Within WC, Cs₂PdF₆ in Fm3̄m (+2% [111] uniaxial strain) (remark: doubtful) is found to have a hole conductivity effective mass (directional harmonic mean) of 4.243 mₑ. Within HSE06@PBE, GaAlBN₃ in P3m1 (at p = 4.5 GPa) is found to have a calculated lowest direct band-gap energy E_dir of 4.739 eV. Within DFT-LDA, beta-Co (FM state) is found to have a density of states N(E) averaged over approximately EF ± 0.4 eV of 1.309 states/eV per atom, a spin polarisation of the electronic states near the Fermi level of -43.33 % and a maximum local spin moment of 1.538 μ_B. Experimentally, Co (cubic close-packed (fcc), nanocrystalline, Fm-3m) has an ordered moment of 1.8 μB (film, 21.6 nm, for Co, 300 K, SQUID magnetometry). VO₂ in I4₁/a (with the lattice vectors of NbO₂) was studied in GGA-PBE, where its net magnetic moment μ equals 0.33 μB/atom. Within LDA (VWN), HfNiSi₂ in Pmn2₁ ((001) biaxial strain, ε∥ = +1.5%, ε⊥ = 0) is found to have a density of states N(E) averaged over approximately EF ± 0.2 eV of 0.301 states/eV per atom. TaNbO5 in P21/m was studied in GGA-PBEsol, where its calculated lowest direct band-gap energy E_dir equals 2.718 eV. Within GGA-PBEsol, K₃Bi₂ in C2/c is found to have an E_form of -0.35 eV per atom. Within GGA-PBE, CsBa2AsBr2 in P-6m2 is found to have an E_form of -1.65 eV per atom. Within DFT-LDA, ordered PbTe₀.₇₅Se₀.₂₅ in Pm3̄m (+2% [110] uniaxial strain) is found to have an average volume per atom of 31.1 Å3/atom. Within PET-OMat-S (machine-learned potential), Re₂AuGa in P4/mmm is found to have a lowest zone-center optical phonon frequency (negative if imaginary) of 117.6 cm^-1. Ti5HfCN5 in Cm (-1% uniaxial strain along [100]) was studied in PET-MAD-S 1.6 (machine-learned potential), where its average volume per atom equals 10.0 Å3/atom. ordered In₀.₅Ga₀.₅Te in R3m was studied in r2SCAN+rVV10, where its calculated lowest direct band-gap energy E_dir equals 0.452 eV. Within MACE-MPA-0 (machine-learned potential), Ga₇SbAs₈ in Pm is found to have a lowest zone-center optical phonon frequency (negative if imaginary) of 37.59 cm^-1. Within GGA-PBE, Hf₂Ti₂NbN₅ in R3m (+1% (0001) biaxial strain) is found to have an ε⊥ (normal to the (0001) plane) of -0.871 %. Within HSE06@PBE, AsI₃ in P6₃ (with the lattice vectors of PI₃) is found to have a calculated VBM–CBM gap of 2.68 eV. Measurements on unstrained AsI3 (R-3) find a band gap of 2.54 eV (single crystal, linear extrapolation to 0 K). Within r²SCAN, an ultrathin sheet of SrHfTe₆ is found to have a density of states N(E) averaged over approximately EF ± 0.2 eV of 0.329 states/eV per atom. Within GGA-PBEsol, Pd4SiGe3 in Pm is found to have an average of the 10 shortest interatomic distances from the Pd site of 2.704 Å. Within HSE03, HgPbSSe in P3m1 is found to have a calculated VBM–CBM gap of 0.86 eV. Within GGA-PBEsol, Sc2InGaO6 in R3 is found to have an E_form of -2.67 eV per atom. Si2CGe in R3m (-3% uniaxial strain along [0001]) was studied in PET-OMat-S (machine-learned potential), where its average volume per atom equals 15.3 Å3/atom. Within PBE+D3(BJ), 2H-SnS2 in P-3m1 (-3% uniaxial strain along [11-20]) is found to have a unit-cell parameter a of 3.662 Å, a c-axis length of 5.856 Å, a calculated density of 4.549 g cm⁻³, a mean nearest-neighbour (NN) spacing of 2.561 Å, a shortest Sn–neighbor distance in the first coordination shell of 2.561 Å and a longest Sn bond length in the first coordination shell of 2.599 Å. As measured, unstrained SnS2 (berndtite C6, P-3m1) has a = 3.639, c = 5.868 Å. As measured, unstrained SnS2 (hexagonal, P-3m1) has a density of 4.5 g/cm³. ScZn₃C₂ in P6/mmm was studied in GGA-PBEsol, where its average volume per atom equals 11.9 Å3/atom. InGa₃Al₂N₆ in Pm (+2% [010] uniaxial strain) was studied in GGA-PBEsol (remark: doubtful), where its hole conductivity effective mass (directional harmonic mean) equals 0.474 mₑ. Within GFN1-xTB (tight binding), CSi₃ in P3m1 (+1.2% (0001) biaxial strain) (remark: doubtful: so small a gap may close between the k-points) is found to have a calculated VBM–CBM gap of 0.04 eV. Li₂TaPO₆ in R3 was studied in HSE06+D3(BJ), where its calculated VBM–CBM gap equals 5.13 eV. Within DFT-LDA, La₂Co₃Cu₃ in Pmmm (+1.2% (001) biaxial strain) is found to have a longest Co bond length in the first coordination shell of 2.932 Å. Within rSCAN, CrF₃ in R3̄c (spins antiparallel between neighbouring (0001) planes) is found to have a net magnetic moment μ of 0.00 μB/atom. VPt₇Si₅Ge₃ in Pm was studied in PET-OMat-S (machine-learned potential), where its bulk modulus equals 155 GPa. CsCl-type CoSi was studied in DFT-LDA, where its density of states N(E) averaged over approximately EF ± 0.2 eV equals 0.985 states/eV per atom, its spin polarisation of the electronic states near the Fermi level equals -36.57 % and its maximum local spin moment equals 0.282 μ_B. Within PBEsol+SOC, simple cubic Se is found to have a density of states N(E) averaged over approximately EF ± 0.2 eV of 0.464 states/eV per atom and a Fermi-surface average of vF of 16.20 10⁵ m/s. Within SevenNet-l3i5 (machine-learned potential), SiCO₄ in C222₁ (at p = 5 GPa) is found to have an average volume per atom of 9.9 Å3/atom. Within GGA-PBE, Cs₂HfCl₃I₃ in R3m is found to have a calculated VBM–CBM gap of 2.68 eV.